1. Cs2MgSnTe4 (I-42m): strained cells' levels (r2SCAN, without spin-orbit coupling) holes' deformation potential 1.0 eV
2. wolframite-type scandium tantalate (P2/c): HSE06 computed band gap 5.83 eV
3. α-calcium zinc phosphate: HSE06 computed band gap 5.89 eV
4. LaZr9O20 (P1): r²SCAN bulk modulus 201 GPa
5. GeTi2Zr (Cmcm): PBEsol bulk modulus 130 GPa
6. AlGe3Y2 (Pnma), gap: HSE06, wavelength: 365, period: 100, width: 30, height: 150: Meep, on PBEsol wire-grid extinction ratio at 365 nm 36.2 dB, wire-grid transmittance at 365 nm 66 %
7. AsCoO3ScSr2 (P4/nmm): r²SCAN volume 15.8 Å³ per atom
8. orthorhombic lithium indium diselenide: r2SCANh static dielectric constant 7.9; vs experiment: static permittivity = 8.5 (orthorhombic)
9. VOF2 (Cc): r2SCAN+U density 3.55 g/cm³, energy above competing phases -14 meV/atom; vs experiment: VOF2 (phase not stated): density = 3.396 g/cm³ (293 K, pycnometry)
10. monoclinic palladium diselenide: HSE06 computed least direct gap 0.75 eV, computed band gap with spin-orbit coupling 0.70 eV; vs experiment: PdSe2 (Pbca): band gap = 0.4 eV (powder, resistivity)
11. FeSc2Si2 (C2/m): r2SCAN, for the best-conducting or the mean polarisation energy of the lowest plasmon for the best-conducting or the mean polarisation 17.01 eV
12. Li3O3Sc (R-3): r²SCAN density 2.83 g/cm³, energy above competing phases 46 meV/atom, cohesive energy 5.13 eV/atom